formula; symmetry; method; remark; result; lab value
Cs₂Ag₂ZrSe₂S₂; #5; r2SCAN+rVV10 shifted to the HSE06 gap; -; "direct absorption onset at α = 1 μm⁻¹ 3.39 eV; calculated energy difference ΔE (absorption onset minus band gap) 0.50 eV; direct absorption onset at α = 10 μm⁻¹ 3.61 eV; 589 nm absorption coefficient due to k-conserving transitions 0.00 per μm; maximum theoretical PV efficiency for a 0.5-micrometer-thick absorber (direct absorption only) 1.5 %"; -
C₂₄H₃₂N₆NiO₁₂; #2; r2SCAN+rVV10; -; "depth of the opposite-spin VBM below the overall VBM 0.34 eV; fully spin-polarised energy range at the bottom of the conduction band 0.00 eV"; -
Sc4Ru2CuZn; R-3m; r²SCAN; -; "orbital-resolved DOS at E_F for Sc 3d (eV⁻¹ per Sc atom) 0.57; orbital-resolved DOS at E_F for Ru 4d (eV⁻¹ per Ru atom) 0.30; orbital-resolved DOS at E_F for Cu 3d (eV⁻¹ per Cu atom) 0.13; orbital-resolved DOS at E_F for Zn 3d (eV⁻¹ per Zn atom) 0.014"; -
C28H20Cl6FeN4; P-1; r2SCAN+rVV10; -; average electron effective mass 3.30 m₀; -
Nb2Pd3Se8; Pbam; r²SCAN; -; "B/G ratio 1.45; speed of sound (longitudinal) 2.79 km/s; transverse elastic wave velocity v_t 1.67 km/s; v_m 1.85 km/s; T_Debye 192 K; glass limit of κ_lat 0.42 W/mK"; -
C₁₄H₇Cl₂FN₂O₃; #2; r2SCAN+rVV10; -; "electron effective mass at 4° from the b axis 2.0 m₀; electron eff. mass (11° off the (100) normal) 41 m₀"; -
dioptase (CuSiO₃·H₂O); -; r2SCAN+U; -; calculated band gap 2.7 eV; band gap 3.8 eV (rhombohedral dioptase, hexahydrate, powder, 300 K, UV-VIS reflectance)
MgSnGeBr6; P42nm; r2SCAN+rVV10; -; "shortest Mg–Br bond length 2.68 Å; shortest Ge–Br bond length 2.74 Å; shortest Sn–Br bond length 2.93 Å"; -
Sr2MgPt4Ga3; P-4m2; r²SCAN; -; N(E_F) including spin-orbit coupling 0.41 per eV per atom; -
BaCa₄Au₅; #123; r²SCAN; -; "reflectance dip wavelength 550 nm; minimum reflectance of the dip 32 %"; -
Ce5Sn3; P63/mcm; r²SCAN; -; "5d orbital population per Ce atom (occupied states) 2.1; DOS-weighted average of E − E_F over occupied Ce 5d states -1.49 eV; 4f orbital population per Ce atom (occupied states) 1.1; DOS-weighted average of E − E_F over occupied Ce 4f states -0.43 eV; 5s orbital population per Sn atom (occupied states) 1.3; DOS-weighted average of E − E_F over occupied Sn 5s states -6.91 eV"; -
full-Heusler Ru₂VGe; -; r²SCAN; -; N(E_F) 0.65 per eV per atom; -
BaGaF₅; #4; r²SCAN; -; "elastic constant C44 26.1 GPa; elastic constant C55 25.7 GPa; elastic constant C66 21.9 GPa; elastic constant C15 -0.6 GPa; elastic constant C25 -0.7 GPa; elastic constant C35 2.2 GPa"; -
V₁₂MnSn₃; #47; r²SCAN; -; "mean net atomic charge of V from Bader analysis 0.39 e; mean net atomic charge of Mn from Bader analysis -0.95 e; mean net atomic charge of Sn from Bader analysis -1.23 e"; -
Ti₈FeAu₃; #123; r²SCAN; -; "average QTAIM atomic volume of Ti 13.1 Å³; average QTAIM atomic volume of Fe 17.9 Å³; average QTAIM atomic volume of Au 23.0 Å³"; -
Ce₆PuO₁₂; #148; r2SCAN+U; One compound that might be among its lowest competing phases, Ce16O27 (from the Materials Project, space group P1, with 86 atoms in its primitive cell), went uncalculated, so the energy above the hull may be too low; hull distance 0.0 meV/atom; -
MnCr₂TaO₈; #65; r2SCAN+U shifted to the HSE06 gap; -; "zero-frequency electronic refractive index 3.21; electronic dielectric constant 10.3; RI at 589 nm 2.37; birefringence in the long-wavelength limit 1.352; birefringence value (Δn) at λ = 589 nm 1.215; direct absorption onset at α = 1 μm⁻¹ 1.02 eV"; -
CaAg2GeF8; P2/m; r²SCAN; -; "average QTAIM atomic volume of Ag 20.5 Å³; average QTAIM atomic volume of Ca 12.7 Å³; average QTAIM atomic volume of Ge 5.5 Å³; average QTAIM atomic volume of F 14.4 Å³"; -
K₂Na(O₂)₄; #2; r²SCAN; -; average electron effective mass 5.10 m₀; -
Sr3RhGe3; Cmcm; r²SCAN; -; formation energy per atom -0.6 eV per atom; -
Sc2CS; R-3m; r²SCAN; -; "CIELAB lightness L* 68; color coordinate a* -1; CIELAB yellow-blue coordinate b* 4; C* value in CIELAB color space 4"; -
Ba₃B₂N₄; #19; r²SCAN; -; "5p orbital population per Ba atom (occupied states) 5.9; DOS-weighted average of E − E_VBM over occupied Ba 5p states -11.63 eV; 2p orbital population per B atom (occupied states) 1.6; DOS-weighted average of E − E_VBM over occupied B 2p states -2.63 eV; 2p orbital population per N atom (occupied states) 4.5; DOS-weighted average of E − E_VBM over occupied N 2p states -1.87 eV"; -
KV₄O₈; #12; r2SCAN+U; -; saturation magnetization 0.40 T; -
TcRu₃; #194; r²SCAN; -; mean imaginary part of the interband dielectric function from 800 to 2500 nm 55; -
BaCuFeCmO5; P4mm; r2SCAN+U; -; cell volume per atom 13 Å³/atom; -
YPt2Zn3; P6/mmm; r²SCAN; -; "average QTAIM atomic volume of Y 16.1 Å³; average QTAIM atomic volume of Pt 21.6 Å³; average QTAIM atomic volume of Zn 14.2 Å³"; -
Zr₂TaAl; #123; r²SCAN; -; "absolute value of the nuclear quadrupole coupling constant of tantalum 1197 MHz; maximum tantalum nuclear quadrupole resonance (NQR) frequency 257 MHz; aluminum electric field gradient (V_zz) -0.94 ×10²¹ V/m²; EFG asymmetry parameter η at the Al site 0.00; absolute value of the nuclear quadrupole coupling constant of aluminum 3.33 MHz; maximum aluminum nuclear quadrupole resonance (NQR) frequency 0.999 MHz"; -
LaRu₂Sb₂; #139; r²SCAN; -; "ε_1 at 633 nm 4.5; imaginary part of the relative permittivity at 633 nm 18"; -
Y2Ni3Al5; Cmc21; r²SCAN; -; "R(450 nm) 54 %; R(550 nm) 52 %; R(633 nm) 52 %; R(650 nm) 52 %"; -
CaNiIn; #62; r²SCAN; -; "CIELAB lightness L* 81; color coordinate a* -3; CIELAB yellow-blue coordinate b* 2; C* value in CIELAB color space 4"; -
BaPd₂As₂; #129; r²SCAN; -; "imaginary dielectric function ε_2 (interband only) at 0.5 eV 48; imaginary dielectric function ε_2 (interband only) at 0.75 eV 37; imaginary dielectric function ε_2 (interband only) at 1 eV 31; imaginary dielectric function ε_2 (interband only) at 1.25 eV 23; imaginary dielectric function ε_2 (interband only) at 1.5 eV 13; imaginary dielectric function ε_2 (interband only) at 2 eV 7.1"; -
Sm₃CuSnS₇; #173; r²SCAN; 4f levels left out; "hydrostatic pressure coefficient of the energy gap 41.9 meV/GPa; calculated volume deformation potential of the band gap a_V -2.46 eV; calculated derivative of the smallest direct gap with respect to ln V -2.46 eV; bulk modulus 58.7 GPa"; -